| crystal | space group | system | method | remark | result | observed |
|---|---|---|---|---|---|---|
| PdSe2 | Pa-3 | (001) surface, 12.5 Å film | PBEsol | doubtful: it includes the strain energy of another functional's geometry | specific surface energy 0.47 J/m2 | - |
| GeSi<sub>11</sub> | Cm | neutral Si vacancy (VSi) (site 9 of 11), 36-atom supercell | optB88-vdW | doubtful | net magnetic moment of the simulation cell (spin only) 0.499 μ_B; max. atomic spin moment m<sub>s</sub> 0.096 μ_B | - |
| ScRu | - | (110) surface slab, about 9 Å thick, with titanium in place of the outermost scandium | PBE+SOC | - | DOS near E<sub>F</sub> (about ±0.2 eV) 0.871 states/eV per atom | - |
| SiO<sub>2</sub> | - | (10-10) surface slab, ~7 Å thick | PBE | - | calculated minimum direct band gap 2.177 eV | - |
| L10 AuCu(110) slab | - | 10.0 Å thick film | PBEsol | doubtful | DOS near E<sub>F</sub> (about ±0.2 eV) 0.368 states/eV per atom | - |
| HfZrP<sub>2</sub>Cl<sub>2</sub> | Pm | nanosheet, layer number N = 1 | PBE+D3(BJ) | doubtful | hole effective mass (harmonic mean over directions) 1.494 m_0 | - |
| WV<sub>3</sub>S<sub>4</sub>Te<sub>4</sub> | P3m1 | - | rVV10 | - | DOS near E<sub>F</sub> (about ±0.4 eV) 0.547 states/eV per atom; spin polarization near E<sub>F</sub> -24.89 %; max. atomic spin moment m<sub>s</sub> 0.809 μ_B | - |
| PbTe | Fm-3m | (110) surface, 18.1 Å film | HSE06 | - | EA 3.83 eV | PbTe (Fm-3m): electron affinity = 4.6 eV |
| ZrO<sub>2</sub>(010) slab | Pnma | 6.8 Å thick film | PBE0@PBE | - | EA 1.23 eV | ZrO2 (phase not stated): electron affinity = 2.5 eV |
| PtTe(11-20) slab | R-3m | 4.0 Å thick film | PBE | - | specific surface energy 0.75 J/m2 | - |
| ordered Mg<sub>0.25</sub>Zn<sub>0.75</sub>O | P3m1 | neutral Zn vacancy (VZn) (site 1 of 3), 32-atom supercell | LDA | doubtful: the moment doesn't fit the electron count, so bands are partly filled on this k-mesh | calculated width of the largest electronic gap close to E<sub>F</sub> 1.468 eV; calculated energy gap between occupied and unoccupied states 0.000 eV | Mg0.25Zn0.75O (alloy, P63mc): band gap = 3.83 eV (film, optical absorption) |
| SnGeSeTe | R3m | - | rev-vdW-DF2 | - | mean atomic volume 28.9 Å³ per atom | - |
| 3R-WS<sub>2</sub> | - | nanosheet, number of layers: 4 | LDA+SOC | - | calculated minimum direct band gap 1.367 eV | bulk WS2 (3R, R3m): smallest direct gap = 2.06 eV (77 K, A exciton transition energy, exciton binding not added) |
| WTa3O8 | Cmmm | (010) surface, 7.1 Å film | PBE | - | mean nearest-neighbour (NN) spacing 1.965 Å; vertical distance between the film's topmost and bottommost nuclei 6.981 Å; min. internuclear distance 1.885 Å | - |
| GeSiCSn | P3m1 | - | r2SCAN | - | DOS near E<sub>F</sub> (about ±0.2 eV) 0.046 states/eV per atom | - |
| CoNiCu(110) slab | I4mm | 5.3 Å thick film | PBE | - | calculated E<sub>gap</sub> 0.00 eV | - |
| WMoC | P3m1 | - | PET-OMAD-S (machine-learned potential) | - | mean atomic volume 12.3 Å³ per atom | - |
| SnGeBi<sub>2</sub>Sb<sub>2</sub>Te<sub>8</sub> | C2/m | - | PBEsol | - | formation energy -0.04 eV per atom | - |
| CoCu(100) slab | C2/m | 8.2 Å thick film | PBE | - | DOS near E<sub>F</sub> (about ±0.2 eV) 0.954 states/eV per atom; spin polarization near E<sub>F</sub> -59.80 %; max. atomic spin moment m<sub>s</sub> 1.709 μ_B | - |
| ordered Hf<sub>0.25</sub>Ti<sub>1.75</sub>N | Amm2 | S dopant on a N site (SN) (site 1 of 3), substitution level 1/8 | r2SCAN | - | energy of substitution 1.81 eV | - |
| W<sub>2</sub>MoSi<sub>6</sub> | Fmmm | - | PET-OMat-S (machine-learned potential) | - | lowest zone-centre optic mode frequency (negative when imaginary) 137.6 cm-1 | - |
| ordered Cd<sub>0.5</sub>Zn<sub>0.5</sub>S | P-4m2 | neutral Zn on the S site (ZnS), 32-atom host supercell, chemical potentials taken from the elemental phases | PBEsol | - | formation enthalpy 3.99 eV | - |
| Al3As2Sb | I-4m2 | - | PBEsol | doubtful | ε<sub>s</sub> 12.4 | - |
| YCuCoP<sub>2</sub> | I-4m2 | - | PBE | - | calculated E<sub>gap</sub> 0.00 eV | - |
| NiAgIn<sub>4</sub>(100) slab | I422 | 13.6 Å thick film | PBE | - | specific surface energy 0.49 J/m2 | - |
| MoSiAs | P4/nmm | - | r2SCAN | - | DOS near E<sub>F</sub> (about ±0.4 eV) 0.523 states/eV per atom | - |
| Mo<sub>3</sub>TlTe<sub>3</sub> | P6<sub>3</sub>/m | neutral C in an interstitial position (C<sub>i</sub>), 28-atom host supercell, chemical potentials taken from the elemental phases | PET-OMat-S (machine-learned potential) | - | formation enthalpy 1.32 eV | - |
| AuInGa | F-43m | Pb dopant on an In site (PbIn), substitution level 1/8 | PBEsol | doubtful | DOS near E<sub>F</sub> (about ±0.4 eV) 0.314 states/eV per atom | - |
| Sn3SSe5 | P3m1 | P substituting for Se (site 5 of 5), 1 in 20 | LDA | doubtful: the moment doesn't fit the electron count, so bands are partly filled on this k-mesh | net magnetic moment of the simulation cell (spin only) 0.891 μ_B; max. atomic spin moment m<sub>s</sub> 0.319 μ_B | - |
| Ga<sub>3</sub>Al<sub>2</sub>As<sub>4</sub>Sb | R3m | neutral Sb on the As site (SbAs) (site 4 of 4), 30-atom host supercell, chemical potentials taken from the elemental phases | PBEsol | - | formation enthalpy 0.76 eV | - |
| ordered Al<sub>0.25</sub>Ga<sub>0.75</sub>N | P-43m | - | PBE | - | mean atomic volume 11.5 Å³ per atom | - |
| NaCuO2 | Cmcm | neutral O vacancy, 32-atom cell, from the pure elements | MS2 | doubtful: it includes the strain energy of another functional's geometry | formation enthalpy 2.40 eV | - |